First-principles data

Within PBEsol, cubic Na3PS4(001) (10.4 Å thick film) is found to have a mean nearest-neighbour (NN) spacing of 2.342 Å, a separation of the film's two opposite outermost atomic planes of 9.397 Å and a shortest interatomic distance of 2.046 Å. Within HSE06, a free-standing 2D crystal of Sb2Te3 is found to have a conduction band minimum below the vacuum level of 4.32 eV. Within PBE, rhombohedral Hg2AsI(11-20) [R3m] (8.9 Å thick film) is found to have an ionisation energy of 5.09 eV. Within HSE06@PBE, the (11-20) surface of Pb2SSe [R-3m] (8.5 Å film) is found to have a calculated energy gap of 1.72 eV. In the lab, bulk PbS0.5Se0.5 (alloy, Fm-3m) shows a band gap of 0.33 eV (300 K). Within MACE-MPA-0 (machine-learned potential), trigonal ordered Cd0.5Hg0.5Te0.25Se0.75 [P3m1] is found to have a G_Hill of 12.99 GPa, a polycrystalline Young's modulus (Hill) of 34.92 GPa, a single-crystal elastic constant C11 of 55.86 GPa, a single-crystal elastic constant C12 of 32.05 GPa, a single-crystal elastic constant C13 of 24.34 GPa and a single-crystal elastic constant C33 of 62.74 GPa. orthorhombic PbGe3 [Cmcm] was studied in SevenNet-0 (machine-learned potential) (remark: doubtful: it relaxed to a cell whose proportions differ from the given one's by over 8%), where its formation energy equals 0.13 eV/atom. Within PBE0@PBE, rhombohedral BiSbS3 [R3m] is found to have a calculated minimum direct band gap of 1.315 eV. tetragonal Fe2CoNi [P4/mmm] was studied in PBE, where its magnetic moment equals 1.91 μ_B/atom. The (10-10) surface of GaAl [R-3m] (6.7 Å film) was studied in PBEsol, where its WF equals 4.17 eV. Within HSE06@PBE, a sheet of WMo3SSe7 [Cm] (2 layers) (remark: doubtful) is found to have a conduction band minimum below the vacuum level of 3.61 eV. Within MACE-MPA-0 (machine-learned potential), orthorhombic ordered Ta0.5Nb0.5As0.5P0.5(010) [Imm2] (3.4 Å thick film) is found to have a surface energy of 1.76 J m⁻². tetragonal AuTl2 [I4/mcm] was studied in RPBE, where its density of electronic states g(E) within roughly 0.4 eV on either side of the Fermi level equals 0.431 states/eV per atom. orthorhombic LaS [Immm] was studied in PBE, where its mean atomic volume equals 25.6 Å^3/atom. When LaS (Fm-3m) is measured, the volume is 25.08 Å³/atom (diffraction). Ga substituting for Cu in a sheet of SnCuO2 (11.1% Ga doping) was studied in BLYP, where its density of electronic states g(E) within roughly 0.4 eV on either side of the Fermi level equals 0.254 states/eV per atom. Within LDA, the (110) surface of B2 PtAl [Pm-3m] (17.3 Å film) is found to have a density of electronic states g(E) within roughly 0.2 eV on either side of the Fermi level of 0.356 states/eV per atom. A free-standing 2D crystal of orthorhombic PbBr2 [Cmce] (1-layer) was studied in rev-vdW-DF2, where its ionisation energy equals 7.18 eV. Within PBE, rhombohedral Mg5Ge(10-10) [R32] (4.7 Å thick film) is found to have a surface energy of 0.69 J m⁻². Within HSE06@PBE, a neutral S vacancy (site 3 of 3) in a sheet of W4SeS7 (36-atom cell) (remark: doubtful) is found to have a conduction band minimum below the vacuum level of 4.01 eV. Within rev-vdW-DF2, trigonal SnSTe [P3m1] is found to have a density of electronic states g(E) within roughly 0.2 eV on either side of the Fermi level of 0.377 states/eV per atom. monoclinic ordered Ga0.5Al0.5Sb0.75As0.25 [Pm] was studied in LDA (remark: doubtful: the gap is so narrow that the bands may be inverted), where its directional harmonic mean hole mass ⟨1/mh*⟩⁻¹ equals 0.092 m₀. Within r2SCAN, TiN is found to have a mean atomic volume of 9.5 Å^3/atom. Experimentally, TiN (Fm-3m) has a volume of 9.49 Å³/atom (diffraction). rhombohedral ordered Sn0.5Ge0.5Se0.5Te0.5(11-20) [R3m] (6.3 Å thick film) was studied in PBE, where its ionisation energy equals 4.79 eV. B1 YN(001) (9.8 Å thick film) was studied in PBEsol, where its conduction band minimum below the vacuum level equals 3.05 eV. orthorhombic ordered In0.6Al0.4P [Imm2] was studied in PBE, where its a-axis length equals 4.076 Å, its b equals 20.44 Å, its c equals 5.761 Å, its density equals 3.828 g/cc, its mean nearest-neighbour (NN) spacing equals 2.450 Å and its average distance between Al and its 4 nearest neighbours equals 2.410 Å. Within revTPSS, As substituting for S (site 2 of 3) in trigonal NbWS3Te [P3m1] (1 of 12 replaced) (remark: doubtful) is found to have a density of electronic states g(E) within roughly 0.4 eV on either side of the Fermi level of 0.490 states/eV per atom. P substituting for S (site 3 of 4) in monoclinic ordered W0.25Mo0.75STe [Pm] (12.5% P doping) was studied in optB88-vdW (remark: doubtful: the average over energy may be far from the value at the Fermi level itself, and can even change the other way), where its density of electronic states g(E) within roughly 0.4 eV on either side of the Fermi level equals 0.378 states/eV per atom. Within PBE, anti-Ruddlesden-Popper Ca4P2O(100) (11.3 Å thick film) is found to have a conduction band minimum below the vacuum level of 2.70 eV. Within PBE, a free-standing 2D crystal of Tl4HF3 is found to have a calculated energy gap of 1.98 eV. Fe substituting for Mo in 2H-MoTe2 (doped at 1 in 8, biaxially strained by +2% in the (0001) plane) was studied in LDA (remark: doubtful: it includes the strain energy of another functional's geometry), where its substitution energy E_sub equals 1.47 eV. Sn4Si3GeO16 [Immm] was studied in RPBE (remark: doubtful: it includes the strain energy of another functional's geometry), where its formation energy equals -1.67 eV/atom. Within r2SCAN+D3(BJ), a free-standing 2D crystal of monoclinic ordered SnS0.5Se1.5 [P2_1/m] (2L) is found to have an ionisation energy of 6.29 eV. Within PBEsol, cubic Eu3Ni4In4 [I-43m] is found to have an a-axis length of 7.730 Å.